Simulation summary

| Formula | Symmetry | System | observed | Functional | Remark | Calculated smallest direct gap [eV] |
|---|---|---|---|---|---|---|
| GeSc2Te4(1 0 0) | I-4m2 | 8.9 Å film | - | GGA-PBEsol | - | 0.680 |
| tetragonal silver indium selenide(1 1 0) | - | 8.8 Å film | bulk AgInSe2 (chalcopyrite, I-42d): band gap 1.22 eV (300 K, optical absorption) | HSEsol | - | 1.921 |
| HfSnO4 | Cmmm | (100) surface, 13.6 Å film | - | HSE06@PBE | - | 3.289 |
| CdHg2Te3 | Imm2 | (010) surface, 6.9 Å film | - | HSE06+D3(BJ) | - | 1.737 |
| galena (PbS) | Fm-3m | (001) surface, 15.0 Å film | bulk PbS (rocksalt, Fm-3m): smallest direct gap 0.41 eV (300 K) | r²SCAN | - | 1.081 |
| zinc-blende Si0.5Ge0.5(1 1 0) | F-43m | 4.0 Å film, hydrogen-capped | - | GLLB-SC | - | 3.242 |
| wurtzite CdSe | P63mc | (10-10) surface, 7.6 Å film | bulk CdSe (hexagonal, P63mc): band gap 1.8 eV | HSE06+D3(BJ) | - | 2.192 |
| lead telluride (PbTe) | Fm-3m | (1 1 0) surface, 18.1 Å film | bulk PbTe (rocksalt, Fm-3m): smallest direct gap 0.32 eV (300 K, direct) | HSE | - | 1.107 |
| Hf3Se5Te | Cm | sheet, 1 layer | - | GGA-PBEsol | doubtful: the gap is so narrow that the bands may be crossed or inverted | 0.267 |
| barium hydride chloride (BaHCl) | - | (100) slab, about 9 Å thick, with Pb for the outermost Ba | - | HSE06@PBE | - | 3.045 |
| Ba2O6PbSn(1 0 0) | I4/m | 11.8 Å film | - | PBE0@PBE | doubtful: differences from other cells or methods may come from unequal k-meshes, smearings or other settings | 2.213 |
| aluminum monoselenide (AlSe) | C2/m | 2D sheet, 1 layer | - | GLLB-SC | - | 4.067 |
| AsGa2N(11-20) | P3m1 | 3.6 Å film | - | PBE+D3(BJ) | - | 2.049 |
| ScInN2 | P3m1 | - | - | B3LYP+D3(BJ)-ATM | - | 2.851 |
| γ-lithium aluminate(0 0 1) | - | 4.7 Å film | - | HSE06@PBE | - | 5.123 |
| beta-silicon nitride(0001) | - | 4.4 Å film | bulk Si3N4 (γ, spinel, Fd-3m): band gap 5.05 eV (direct) | PW91 | - | 1.292 |
| SrPbTe2 | R-3m | (11-20) surface, 4.7 Å film | - | HSE06@PBE | - | 2.842 |
| BInPSb(11-20) | P3m1 | 7.9 Å film | - | HSE06@PBE | - | 1.572 |
| ordered SnS0.5Se1.5 | Cm | 2D sheet, 2 layers | - | HSE06@PBE | - | 1.526 |
| beta-Ga2O3 | C2/m | (100) surface, 11.9 Å film | bulk Ga2O3 (β, C2/m): smallest direct gap 4.9 eV (ARPES) | DFT-LDA | - | 2.183 |
| Zn3SSe2 | P63mc | (10-10) surface, 3.4 Å film | - | HSEsol | - | 3.331 |
| ordered GaSe0.25S0.75 | Cm | 2D sheet, 1 layer | - | GLLB-SC | - | 3.832 |
| ordered Sn0.5Ge0.5O2(0 0 1) | P-42_1m | 6.1 Å film | - | HSE | - | 3.100 |
| SnBiSbTe4 | P21/m | sheet, 1 layer | - | rev-vdW-DF2 | - | 0.904 |